First-principles data

Compound & Symmetry & Case & lab value & Theory & Remark & Result \\
\hline
tetragonal NbTa$_4$W$_{11}$ & P$\bar{4}$m2, no. 115 & - & - & PET-MAD-S 1.6 (machine-learned potential) & - & ΔE$_f$ -0.07 eV atom⁻¹ \\
NiAs-type NbS & P63/mmc & (10-10) surface, 8.5 Å film & - & PET-OMat-S (machine-learned potential) & - & surface formation energy 0.82 J/m^2 \\
monoclinic In$_2$O$_7$Si$_2$ & C2/m, no. 12 & tungsten on the silicon site, 25% W doping & - & mTASK & - & total magnetization of the cell 2 μB; maximum local spin moment 1.584 μB \\
monoclinic ordered Hf$_{1.5}$Zr$_{0.5}$Co$_2$Zn & C2, no. 5 & - & - & PET-OMat-S (machine-learned potential) & - & modulus of rigidity (Hill average) 40.59 GPa; Hill Young's modulus E$_H$ 111.4 GPa; maximum zone-centre vibrational frequency of the computational cell 256.5 cm-1; ΔE$_{mix}$ vs. Immm Hf$_2$Co$_2$Zn and Immm Zr$_2$Co$_2$Zn 0.852 meV/atom; Hill-averaged Poisson ratio 0.372; polycrystalline longitudinal elastic wave velocity v$_l$ 4.339 km/s \\
tetragonal C$_2$TaZr & P4/nmm, no. 129 & - & - & vdW-DF-cx & - & N(E) within ~0.2 eV of E$_F$ 0.244 states/eV per atom \\
rhombohedral Ba$_2$BiO$_6$Ta & R$\bar{3}$, no. 148 & nickel on the bismuth site, 1 out of 4 & Ba2BiO6Ta (R-3): band gap = 3.2 eV (film, 40 nm, optical absorption) & DFT-r2SCAN & doubtful: the moment doesn't fit the electron count, so bands are partly filled on this k-mesh & computed widest gap in the density of states around E$_F$ 1.506 eV; computed energy gap between occupied and unoccupied states 0.000 eV \\
orthorhombic Nb$_3$Pd & Cmmm, no. 65 & - & - & DFT-PBEsol & - & volume 16.7 Å3/atom \\
tetragonal CuRh$_5$ & P4/mmm, no. 123 & - & - & DFT-r2SCAN & - & ΔE$_f$ 0.04 eV atom⁻¹ \\
Ag5Cu3 & I4mm & (100) surface, 5.9 Å film & - & DFT-PBEsol & doubtful & N(E) within ~0.2 eV of E$_F$ 0.336 states/eV per atom \\
(010) orthorhombic F$_3$InMn surface & Ama2, no. 40 & 13.5 Å slab & - & PBEsol+DMFT & not the ground state & largest lasting magnetic moment of any d shell in the paramagnetic regime 4.904 μB; instantaneous d-shell moment (maximum over sites) 4.914 μB \\
tetragonal GaNi$_3$Pt$_4$ & I4/mmm, no. 139 & - & - & HSE12s & - & N(E) within ~0.2 eV of E$_F$ 0.202 states/eV per atom; degree of spin polarisation around E$_F$ -7.58 %; maximum local spin moment 1.518 μB \\
monoclinic Mg$_2$O$_8$V$_2$Zn & C2/m, no. 12 & - & - & r²SCAN+D3(BJ)-ATM & doubtful & effective mass of electrons 4.35 m_e \\
(100) tetragonal AlCaGa$_3$ surface & I4mm, no. 107 & 8.6 Å slab & - & DFT-HSE06 & doubtful & N(E) within ~0.2 eV of E$_F$ 0.344 states/eV per atom \\
trigonal Al$_8$LaSc$_3$ & P3m1, no. 156 & neutral scandium vacancy (next to 12 Al, 1 La and 3 Sc), 36-atom host supercell & - & r²SCAN+D3(BJ)-ATM & - & N(E) within ~0.4 eV of E$_F$ 0.537 states/eV per atom \\
(11$\bar{2}$0) trigonal S$_2$SeZn$_3$ surface & P3m1, no. 156 & 7.7 Å slab & - & DFT-r2SCAN & - & surface formation energy 0.47 J/m^2 \\
alpha-Cu$_3$O$_8$V$_2$ & - & ruthenium on the vanadium site, 1 out of 4 & - & vdW-DF & - & total magnetization of the cell 0.982 μB; maximum local spin moment 0.475 μB \\
tetragonal CrIrPt$_2$ & P4/mmm, no. 123 & neutral iridium-on-chromium antisite, 32-atom cell, chemical potentials of the pure elements & - & DFT-r2SCAN & doubtful: it includes the strain energy of another functional's geometry & defect formation enthalpy ΔH$_f$ 1.95 eV \\
monoclinic Cl$_3$Cr$_2$F$_2$I$_3$Tl$_4$ & C2, no. 5 & - & - & DFT-PBEsol & - & maximum zone-centre vibrational frequency of the computational cell 400.9 cm-1; maximum local spin moment 3.235 μB; ΔE$_{mix}$ vs. Immm Tl$_2$CrFCl$_3$ and Immm Tl$_2$CrFI$_3$ 4.748 meV/atom \\
(010) orthorhombic CeCrS$_3$ surface & Pnma, no. 62 & 3.7 Å slab & - & MS0 & - & N(E) within ~0.2 eV of E$_F$ 0.459 states/eV per atom; degree of spin polarisation around E$_F$ 98.48 %; maximum local spin moment 2.000 μB \\
hexagonal NiPt$_3$ & P$\bar{6}$m2, no. 187 & - & - & DFT-PBEsol & - & N(E) within ~0.4 eV of E$_F$ 1.560 states/eV per atom; degree of spin polarisation around E$_F$ -37.14 %; maximum local spin moment 0.877 μB \\
In2Al5GaTe4S4 & Cm & - & - & PET-OMAD-S+D3(BJ) (machine-learned potential) & - & maximum zone-centre vibrational frequency of the computational cell 433.5 cm-1; ΔE$_{mix}$ vs. P3m1 InGa$_3$Te$_2$S$_2$ and P3m1 InAl$_3$Te$_2$S$_2$ 2.822 meV/atom \\
rhombohedral Cu$_2$Ge$_2$Ni$_3$ & R$\bar{3}$m, no. 166 & neutral carbon interstitial, 28-atom cell, chemical potentials of the pure elements & - & PET-OMAD-S (machine-learned potential) & - & defect formation enthalpy ΔH$_f$ 2.90 eV \\
(010) monoclinic S$_3$Sc$_2$ surface & C2/c, no. 15 & 10.8 Å slab & bulk S3Sc2 (Fddd): band gap = 2.8 eV & DFT-r2SCAN & - & computed smallest valence-to-conduction band gap at the same k-point 2.029 eV \\
trigonal Co$_2$La$_6$Ni & P$\bar{3}$1m, no. 162 & - & - & DFT-r2SCAN & - & N(E) within ~0.2 eV of E$_F$ 0.991 states/eV per atom \\
orthorhombic Al$_2$CoCu & Cmme, no. 67 & - & - & DFT-r2SCAN & - & N(E) within ~0.4 eV of E$_F$ 0.150 states/eV per atom \\
tetragonal CN$_2$Ti$_2$V & I4/mmm, no. 139 & - & - & DFT-PBEsol & - & single-crystal elastic constant C33 591.0 GPa; single-crystal elastic constant C44 176.0 GPa; Hill-averaged Poisson ratio 0.222; polycrystalline longitudinal elastic wave velocity v$_l$ 10.12 km/s; S-wave velocity of the polycrystalline material 6.048 km/s; Debye temperature from elastic constants 953.3 K \\
YZn4Ga & Cmmm & - & - & rMS-RPBEl & - & N(E) within ~0.4 eV of E$_F$ 0.288 states/eV per atom \\
orthorhombic InTi$_5$ & Amm2, no. 38 & - & - & TASK & - & N(E) within ~0.4 eV of E$_F$ 1.044 states/eV per atom \\
trigonal Co$_2$MoRh & P3m1, no. 156 & - & - & r²SCAN+rVV10 & - & N(E) within ~0.2 eV of E$_F$ 0.811 states/eV per atom; avg. Fermi velocity v$_F$ 3.579 10⁵ m/s; degree of spin polarisation around E$_F$ -40.87 %; maximum local spin moment 2.051 μB \\
(10$\bar{1}$0) hexagonal Au$_2$PdZn$_3$Zr$_3$ surface & P$\bar{6}$2m, no. 189 & 6.4 Å slab & - & HISS & - & computed energy gap 0.00 eV \\
ScRu2RhGa4 & R-3m & - & - & r²SCAN+rVV10 & - & N(E) within ~0.4 eV of E$_F$ 0.327 states/eV per atom \\
hexagonal N$_5$Nb$_3$V$_2$ & P$\bar{6}$m2, no. 187 & - & - & mBEEF & - & N(E) within ~0.4 eV of E$_F$ 0.181 states/eV per atom \\